First-principles data

Task: estimate the LDA result for MgCd in P4/mmm.
Answer: energy of formation -0.1 eV/atom
Experimentally, MgCd (B19, Pmma) has a formation enthalpy of -16.3 kJ/mol.

Task: estimate the SCAN+rVV10 result for PtLi in Pmmn.
Answer: energy of formation -0.5 eV/atom

Q: What does PET-MAD-S 1.6 (machine-learned potential) give for HfCdMg₂ in P4/mmm?
A: The energy of formation is 0.0 eV/atom.

Q: What does RPA@r2SCAN give for CaPdGa₂Ge in I4mm?
A: The energy of formation is -0.6 eV/atom.

Q: What does MACE-MPA-0 (machine-learned potential) give for ZrV₃Co₄Ge₄ in Pm?
A: The energy of formation is -0.4 eV/atom.

Q: What does SevenNet-0 (machine-learned potential) give for CrGa in Fd3̄m?
A: The energy of formation is 0.1 eV/atom.

Q: What does HSE06 give for BaYCu2Sn2 in P-3m1 (remark: doubtful: it includes the strain energy of another functional's geometry)?
A: The energy of formation is -0.6 eV/atom.

Task: estimate the r²SCAN result for SrPt4As6 in C2/c.
Answer: energy of formation -0.8 eV/atom

Q: What does PBEsol give for Rb₃ReH₆ in Fm3̄m?
A: The energy of formation is 0.0 eV/atom.

Task: estimate the r2SCAN-L result for NiFeSb₂O₈ in Cmmm (remark: doubtful: it includes the strain energy of another functional's geometry).
Answer: energy of formation -1.4 eV/atom

Q: What does r²SCAN give for TiIr2Ga in I4/mmm?
A: The energy of formation is -0.9 eV/atom.

Q: What does LDA give for Rb₅RhTeO₂ in P4/mmm?
A: The energy of formation is -1.1 eV/atom.

Task: estimate the r²SCAN result for Sr₂Co₂CP₂ in C2/m.
Answer: energy of formation -0.6 eV/atom

Q: What does MACE-MPA-0 (machine-learned potential) give for AlB₅N₅As in P6̄m2 (remark: doubtful: it includes the strain energy of another functional's geometry)?
A: The energy of formation is 1.4 eV/atom.

Task: estimate the PBEsol result for magnesium metavanadate in C2/m.
Answer: energy of formation -2.5 eV/atom
Experiment gives it a formation enthalpy of -2200 kJ/mol (298 K, Kubaschewski's thermochemical tables).

Q: What does MACE-MPA-0+D3(BJ) (machine-learned potential) give for Cu₂GaAlS₂Se₂ in C2?
A: The energy of formation is -0.6 eV/atom.